First-principles data

Task: estimate the PBEsol result for orthorhombic ZrTiTa$_{2}$Si$_{4}$Ge$_{4}$ (Pmm2).
Answer: energy of formation -0.4 eV per atom

Task: estimate the PBEsol result for rhombohedral Sc$_{3}$InSe$_{3}$S$_{3}$ (R3).
Answer: energy of formation -1.5 eV per atom

Q: What does PBEsol give for monoclinic HAlSO$_{5}$ (C2/c)?
A: The energy of formation is -2.0 eV per atom.

Q: What does PET-MAD-S 1.6 (machine-learned potential) give for SrCaCu2As2 (P-3m1)?
A: The energy of formation is -1.0 eV per atom.

Task: estimate the PBEsol result for Cs2Li4UO6 (P-3m1).
Answer: energy of formation -2.2 eV per atom

Q: What does rMS-RPBEl give for WMoRu2 (P4/mmm)?
A: The energy of formation is 0.1 eV per atom.

Task: estimate the LDA result for hexagonal TiPtAl (P6$_{3}$/mmc).
Answer: energy of formation -1.0 eV per atom

Task: estimate the PET-MAD-S 1.6 (machine-learned potential) result for GaBSi4P2 (I-4).
Answer: energy of formation -0.1 eV per atom

Q: What does r²SCAN+D3(BJ) give for trigonal Ga$_{2}$SSe$_{2}$ (P$\bar{3}$m1)?
A: The energy of formation is -0.6 eV per atom.

Q: What does r2SCAN give for rhombohedral PbGe$_{8}$C (R3m)?
A: The energy of formation is 0.4 eV per atom.

Task: estimate the r2SCAN result for rhombohedral Rb$_{2}$KIn$_{3}$Sb$_{2}$ (R$\bar{3}$m).
Answer: energy of formation -0.2 eV per atom

Task: estimate the r2SCAN result for tetragonal MoRu$_{4}$Al$_{3}$ (P4/mmm).
Answer: energy of formation -0.6 eV per atom

Task: estimate the vdW-DF-cx result for CuGaTe2 (I4/mcm).
Answer: energy of formation 0.2 eV per atom
Experimentally, CuGaTe2 (I-42d) has a formation enthalpy of -168.2 kJ/mol.

Q: What does SCAN give for CaTiPb2O6 (P4mm)?
A: The energy of formation is -2.2 eV per atom.

Q: What does PBEsol give for trigonal Pb$_{2}$SeTe (P$\bar{3}$m1)?
A: The energy of formation is -0.3 eV per atom.

Q: What does r²SCAN+D3(BJ) give for ZrPt2Se4Te2 (Cm)?
A: The energy of formation is -0.7 eV per atom.

Task: estimate the PBEsol result for orthorhombic HfNi$_{3}$ (Pmmn).
Answer: energy of formation -0.5 eV per atom
Experimentally, HfNi3 (P63/mmc) has a formation enthalpy of -200 kJ/mol, or -0.52 eV per atom.

Q: What does optB88-vdW give for tetragonal V$_{5}$W$_{3}$Pd$_{4}$ (I4mm) (I4mm ordering, 33% unlike pairs) (remark: doubtful: it includes the strain energy of another functional's geometry)?
A: The energy of formation is -0.1 eV per atom.

Task: estimate the SCAN result for rhombohedral Ag$_{5}$Sn (R32) (remark: doubtful: it includes the strain energy of another functional's geometry).
Answer: energy of formation 0.0 eV per atom

Q: What does r2SCAN give for trigonal SnCd$_{2}$STe$_{2}$ (P$\bar{3}$m1)?
A: The energy of formation is -0.4 eV per atom.

Q: What does r2SCAN give for tetragonal Gd$_{2}$O$_{3}$ (gadolinium sesquioxide) (P$\bar{4}$m2) (remark: doubtful: it includes the strain energy of another functional's geometry)?
A: The energy of formation is -3.5 eV per atom.
Experiment gives Gd2O3 (Ia-3) a formation enthalpy of -1819.6 kJ/mol, or -3.7718 eV/atom (298.15 K).

Task: estimate the SOGGA result for rhombohedral EuCa$_{6}$ (R$\bar{3}$) (remark: doubtful: it includes the strain energy of another functional's geometry).
Answer: energy of formation 0.0 eV per atom

Q: What does SCAN+rVV10 give for triclinic AuGaCl$_{4}$ (P$\bar{1}$) (remark: doubtful: it includes the strain energy of another functional's geometry)?
A: The energy of formation is -0.9 eV per atom.

Task: estimate the MACE-MPA-0 (machine-learned potential) result for orthorhombic Mo$_{3}$Pt$_{4}$Co (Cmm2).
Answer: energy of formation -0.2 eV per atom

Q: What does RPA@r²SCAN give for tetragonal CeNi$_{2}$P$_{2}$ (I4/mmm) (remark: doubtful: it includes the strain energy of another functional's geometry)?
A: The energy of formation is -1.0 eV per atom.

Task: estimate the PBEsol result for tetragonal CaCr$_{2}$In$_{4}$ (I4/mmm) (remark: not the ground state).
Answer: energy of formation 0.1 eV per atom

Task: estimate the LDA result for trigonal BaSrRh2O6 (P3m1) (remark: doubtful: it includes the strain energy of another functional's geometry).
Answer: energy of formation -2.0 eV per atom

Task: estimate the PBEsol result for EuCuTeF (P4/nmm).
Answer: energy of formation -1.9 eV per atom

Q: What does r2SCAN give for Sr2CoGe (R3m)?
A: The energy of formation is -0.2 eV per atom.

Task: estimate the HSE06 result for RbNaSc2S4 (P-6m2).
Answer: energy of formation -1.9 eV per atom

Task: estimate the HSE06 result for hexagonal Ni$_{2}$Cu$_{2}$InSb (P$\bar{6}$m2).
Answer: energy of formation -0.1 eV per atom

Q: What does HSE06 give for cubic Ce$_{3}$Te$_{4}$ (I$\bar{4}$3d) (remark: doubtful: it includes the strain energy of another functional's geometry)?
A: The energy of formation is -1.7 eV per atom.
When Ce3Te4 (I-43d) is measured, the formation enthalpy is -1140 kJ/mol (calorimetry).